First-principles data

HSE06 run on AlC₄Hf₂Ti (Pmmm) finished: density of states within about 0.2 eV of the Fermi level = 0.259 states/eV per atom
HISS run on Ga₂InP₂Sb (Cm) finished: computed band gap = 1.52 eV
LDA run on AlNTaTi (P6̄m2) finished: formation energy = -1.17 eV per atom
rSCAN run on Al₂MgTe₄ (P4̄2m) (remark: doubtful: it includes the strain energy of another functional's geometry) finished: formation energy = -0.70 eV per atom
PBEsol+DMFT run on O₄PV (I4₁/amd) finished: largest lasting moment of a d shell in the paramagnet = 1.937 μB, largest instantaneous moment of a d shell = 2.100 μB
PBEsol run on CaPb₂S₃SrTe (Pm) finished: volume = 27.5 Å³ per atom
SG4 run on TaPbP (P4/nmm) finished: volume = 19.7 Å³ per atom
optB86b-vdW run on HfSe₄Zr (C2/m) (remark: doubtful: it includes the strain energy of another functional's geometry) finished: formation energy = -1.36 eV per atom
HSE06 run on Cs₂F₅OSb (I4mm) finished: computed smallest direct gap = 5.054 eV
r2SCAN+SOC run on CHfN₂Nb₂ (Immm) finished: volume = 11.3 Å³ per atom
SevenNet-l3i5 (machine-learned potential) run on RbOsF6 (R-3m) finished: elastic constant C44 = 5.61 GPa, Poisson's ratio (Hill average) = 0.329, longitudinal speed of sound in a polycrystal = 2.557 km/s, transverse speed of sound in a polycrystal = 1.290 km/s, elastic Debye temperature = 165.9 K
BEEF-vdW run on Pt₃S₅Te (Cm) (remark: doubtful: it relaxed to a cell whose proportions differ from the given one's by over 8%) finished: formation energy = -0.34 eV per atom
rigid-ion Morse (force field) run on SrSnO₃ (strontium tin oxide) (Cmcm) finished: volume = 13.3 Å³ per atom [experiment: SrSnO3 (Pnma): volume 13.13 Å³/atom (diffraction)]
HSE06 run on D022 Ni₃V, [100], [001] shear strain component = +3.38% finished: computed band gap = 0.00 eV
PBEsol+D3(BJ) run on Cd3ZnS4 (P-43m) finished: computed band gap = 1.26 eV
BLYP run on Al₃CuY₃Zn₂ (P6̄2m) finished: density of states within about 0.2 eV of the Fermi level = 0.534 states/eV per atom
PBEsol run on NiCu2Al3 (P-3m1) finished: bulk modulus = 148 GPa
rVV10 run on Sn2PtSSe5 (P3m1), at 2 GPa finished: volume = 23.4 Å³ per atom
r2SCAN+D3(BJ) run on Br₂CaSr (R3̄m) (remark: doubtful: it includes the strain energy of another functional's geometry) finished: formation energy = -1.72 eV per atom
PET-OMAD-S+D3(BJ) (machine-learned potential) run on rhombohedral tungsten(IV) sulfide, uniaxially strained by -2.4% along [11̄00] finished: lowest optical phonon at the zone centre (negative if imaginary) = 291.3 cm⁻¹
r2SCAN+SOC run on Au₂PtTi (P4/mmm) finished: density of states within about 0.2 eV of the Fermi level = 1.038 states/eV per atom, largest spin moment on one atom = 1.082 μB, largest orbital moment on one atom, in size = 0.069 μB
PET-OMAD-S (machine-learned potential) run on TiRuIrIn (F-43m) finished: volume = 15.2 Å³ per atom
HSE06 run on Pt₂SnY (Fm3̄m) finished: volume = 19.4 Å³ per atom
LDA run on CNNbW (Pmma) finished: computed band gap = 0.00 eV